Computed values

At the vdW-DF2 level, Ba3ZrTi2O9 (P4mm, no. 99) (P = 15 GPa) shows a conduction-band effective mass of 0.63 m₀. According to HSE06@PBE, Pb2HfZrO6 (P4mm) has a computed energy gap of 3.32 eV. According to PBE, Pd5Co3Ni2 (Cmmm, no. 65) (cell parameters taken from Fe5Co3Ni2) has a DOS at the Fermi level of 1.266 states/eV per atom, a spin polarization near the Fermi level of -69.55 % and a max. atomic spin moment ms of 1.903 μ_B. At the PBEsol level, hcp Zn (P63/mmc) (+1% uniaxial strain along [0001]) shows a lowest ω_opt(Γ) (< 0 if imaginary) of 74.51 cm-1. According to rigid-ion Morse (force field), Ba2ZrTiO6 (P4/mmm) (-3% biaxial strain in the (001) plane) has a volume of 13.3 Å³/atom. At the r2SCAN level, Al6N5P (P3m1, no. 156) shows a volume of 11.7 Å³/atom. According to MACE-MPA-0 (machine-learned potential), Au3Cu3Sn2 (P-6m2, no. 187) (remark: without LO-TO splitting) has a highest optical phonon frequency at Γ of 164 cm-1. According to PET-MAD-S 1.6 (machine-learned potential), InAlSb2 (Cm, no. 8) (+0.75% (010) biaxial strain) has a strain energy per atom of 0.936 meV/atom and a direction-averaged in-plane stress σip (positive for tension) of 0.644 GPa. At the LDA level, Ti4GeSi7 (C2, no. 5) (-3.6% strain along the [010] axis, no transverse cell relaxation) shows a DOS within ~0.4 eV of EF of 0.347 states/eV per atom. At the PBEsol level, ZnCdSc4Se8 (C2, no. 5) shows an average of the 4 shortest interatomic distances from the Sc site of 2.560 Å. According to r2SCAN, MgCdZn4O6 (P2/m, no. 10) has a volume of 10.3 Å³/atom. In the lab, unstrained CoNi3 (alloy, Fm-3m) shows a saturation moment per atom of 0.9625 μB (magnetic induction). At the WC level, CoNi3 (I4/mmm, no. 139) (uniaxial strain ∥ [001]: +1%) shows a net magnetization of 0.90 μB/atom. At the optB88-vdW level, HfMoO5 (I4mm, no. 107) (P = 5 GPa) shows a volume of 18.7 Å³/atom. According to PBE+D3(BJ), VSSe (P3m1, no. 156) has a spin polarization near the Fermi level of 0.23 %. According to PBEsol+SOC, LiAg2Al (Fm-3m, no. 225) has a DOS within ~0.2 eV of EF of 0.268 states/eV per atom and a Fermi-surface average of vF of 12.15 10⁵ m/s. According to SCAN, InGaTe2 (P4/mmm, no. 123) has an E_f of -0.22 eV/atom.